Simulation summary

- Sc4IrCu2Al (space group R-3m, no. 166), (10-10) surface plane, 4.0 Å thick film: r2SCAN surface energy per unit area 1.6 J m-2
- W4Mo5 (space group I4/mmm, no. 139), (110) surface plane, 20.0 Å thick film: LDA (remark: doubtful) electronic density of states near the Fermi level (within about 0.2 eV) 0.640 states/eV per atom
- Bi2Sb4Se4Te5 (space group P1, no. 1), neutral Te-site vacancy (site 2 of 5), 30-atom supercell: r²SCAN+D3(BJ) computed occupied-unoccupied gap 0.124 eV
- W2RuNi (space group I4/mmm, no. 139): MACE-MPA-0 (machine-learned potential) average volume per atom 14 Å³/atom
- La3Pt2NiSn3 (space group P-62m, no. 189), (10-10) surface plane, 13.1 Å thick film: HSE06 electronic density of states near the Fermi level (within about 0.2 eV) 0.406 states/eV per atom
- Ag3PTe4 (space group Pmn21, no. 31), (100) surface plane, 8.6 Å thick film: r2SCAN surface energy per unit area 0.2 J m-2
- Ta6WMo5 (space group C2/m, no. 12), Ti at the Mo position (site 3 of 3), 1 of 10 replaced: r2SCAN electronic density of states near the Fermi level (within about 0.4 eV) 0.803 states/eV per atom
- NbTi3O8 (space group Pmm2, no. 25), F at the O position (site 2 of 6), 1 of 16 replaced: r2SCAN lattice parameter a 3.875 Å, unit-cell parameter b 6.135 Å, c 8.882 Å, mean distance between the dopant and its 2 nearest neighbours 1.954 Å, volume change per atom 1.035 %
- nickel tungsten oxide (NiWO4) (space group P2/c, no. 13): optPBE-vdW (remark: not the ground state) largest single-site spin moment (m_max) 1.548 μ_B [observed: ordered moment 2.25 μB (for Ni, by neutron diffraction, on a single crystal)]
- Ba7YAu2Ga2 (space group Cm, no. 8), middle impurity pair: PBEsol electronic density of states near the Fermi level (within about 0.4 eV) 0.933 states/eV per atom, pair interaction energy (negative = attractive) 0.080 eV
- Ta2Ru3IrAl2 (space group P4mm), (110) surface, 8.7 Å film: r2SCAN surface energy per unit area 2.2 J m-2
- PbGe3Sn8S8Te2Se2 (space group Cm, no. 8): r2SCAN hole effective mass (harmonic mean over directions) 0.277 m₀
- Ca2RhZn3, (10-10) film, about 9 Å thick (on the ordered crystal's own axes), with Y for the outermost Ca: optB88-vdW computed band gap 0.0 eV
- Hf2NbCr2N5 (space group R3m, no. 160): PBEsol electronic density of states near the Fermi level (within about 0.4 eV) 0.422 states/eV per atom, spin polarization near EF 12.05 %, largest single-site spin moment (m_max) 2.066 μ_B
- Sr3Al2SnGe (space group Imm2, no. 44), neutral Ge-site vacancy, 35-atom host supercell, chemical potentials taken from the elemental phases: r2SCAN formation energy 2.8 eV
- TiFeSi (space group Pnma, no. 62), (010) surface plane, 9.7 Å thick film: LDA (remark: doubtful: it includes the strain energy of another functional's geometry) surface energy per unit area 3.1 J m-2